formula	symmetry	measured	theory	remark	result
rock salt GaAs	Fm-3m	GaAs (F-43m): shear modulus = 46.6 GPa, Young's modulus = 116 GPa, Poisson's ratio = 0.24, longitudinal speed of sound = 5.24 km/s, transverse speed of sound = 3.35 km/s (single crystal, 300 K, piezoelectrically active shear mode)	PET-OMat-S (machine-learned potential)	-	VRH shear modulus G 18.96 GPa; Hill Young's modulus E_H 51.45 GPa; relative energy vs. the sphalerite-type polymorph 326.8 meV atom⁻¹; Hill-averaged Poisson ratio 0.357; longitudinal wave speed c_L in a polycrystal 3.725 km/s; transverse acoustic velocity v_T in polycrystalline form 1.757 km/s
Cr2SbBi	P-6m2	-	PET-OMat-S (machine-learned potential)	-	VRH shear modulus G 36.79 GPa; Hill Young's modulus E_H 93.59 GPa; elastic stiffness coefficient c11 104.3 GPa; elastic stiffness coefficient c12 50.28 GPa; elastic stiffness coefficient c13 53.98 GPa; elastic stiffness coefficient c33 91.59 GPa
diaspore (HAlO2)	Pnma	shear modulus = 117.2 GPa (by Brillouin spectroscopy, on a single crystal); HAlO2 (Pmn21): longitudinal speed of sound = 10.04 km/s (single crystal, 295 K, Brillouin scattering), transverse speed of sound = 6.41 km/s (single crystal, 295 K, Brillouin scattering)	PBE	-	VRH shear modulus G 110.1 GPa; Hill Young's modulus E_H 262.3 GPa; Hill-averaged Poisson ratio 0.192; longitudinal wave speed c_L in a polycrystal 9.376 km/s; transverse acoustic velocity v_T in polycrystalline form 5.792 km/s
TiNbO4	R-3m	-	MACE-MPA-0 (machine-learned potential)	-	VRH shear modulus G 61.22 GPa; Hill Young's modulus E_H 169.0 GPa; elastic stiffness coefficient c11 316.0 GPa; elastic stiffness coefficient c12 162.2 GPa; elastic stiffness coefficient c13 223.6 GPa; elastic stiffness coefficient c33 269.8 GPa
Mg2Ni3Ga	R-3m	-	SevenNet-l3i5 (machine-learned potential)	-	VRH shear modulus G 43.42 GPa; Hill Young's modulus E_H 115.5 GPa; elastic stiffness coefficient c11 172.1 GPa; elastic stiffness coefficient c12 78.55 GPa; elastic stiffness coefficient c13 82.86 GPa; elastic stiffness coefficient c33 190.6 GPa
Al4TeSe2S	P3m1	-	SevenNet-0+D3(BJ) (machine-learned potential)	-	VRH shear modulus G 14.88 GPa; Hill Young's modulus E_H 38.44 GPa; elastic stiffness coefficient c11 67.76 GPa; elastic stiffness coefficient c12 24.49 GPa; elastic stiffness coefficient c13 13.76 GPa; elastic stiffness coefficient c33 45.66 GPa
NaYNi4Si2	P-6m2	-	PET-OMat-S (machine-learned potential)	-	VRH shear modulus G 35.01 GPa; Hill Young's modulus E_H 88.37 GPa; elastic stiffness coefficient c11 184.2 GPa; elastic stiffness coefficient c12 67.18 GPa; elastic stiffness coefficient c13 16.86 GPa; elastic stiffness coefficient c33 70.07 GPa
InAgO	P4/mmm	-	MACE-MPA-0 (machine-learned potential)	-	VRH shear modulus G 6.69 GPa; Hill Young's modulus E_H 19.53 GPa; elastic stiffness coefficient c11 94.60 GPa; elastic stiffness coefficient c12 75.34 GPa; elastic stiffness coefficient c13 67.61 GPa; elastic stiffness coefficient c33 143.6 GPa
CdHgSe2	P-4m2	-	PBE	-	VRH shear modulus G 14.33 GPa; Hill Young's modulus E_H 38.78 GPa; elastic stiffness coefficient c11 68.00 GPa; elastic stiffness coefficient c12 25.82 GPa; elastic stiffness coefficient c13 38.65 GPa; elastic stiffness coefficient c33 54.49 GPa
FeAu2Ni	P4/mmm	-	PET-OMat-S (machine-learned potential)	not the ground state	VRH shear modulus G 35.47 GPa; Hill Young's modulus E_H 98.55 GPa; elastic stiffness coefficient c11 196.0 GPa; elastic stiffness coefficient c12 111.3 GPa; elastic stiffness coefficient c13 140.5 GPa; elastic stiffness coefficient c33 159.3 GPa
PdPtGaAl	P4mm	-	SevenNet-l3i5 (machine-learned potential)	doubtful: it relaxed to a cell whose proportions differ from the given one's by over 8%	VRH shear modulus G 12.92 GPa; Hill Young's modulus E_H 37.60 GPa; elastic stiffness coefficient c11 150.0 GPa; elastic stiffness coefficient c12 141.4 GPa; elastic stiffness coefficient c13 127.7 GPa; elastic stiffness coefficient c33 158.0 GPa
InGaSeTe	P-6m2	-	PBE+D3(BJ)	doubtful	VRH shear modulus G 14.86 GPa; Hill Young's modulus E_H 37.88 GPa; elastic stiffness coefficient c11 65.16 GPa; elastic stiffness coefficient c12 20.86 GPa; elastic stiffness coefficient c13 14.27 GPa; elastic stiffness coefficient c33 35.55 GPa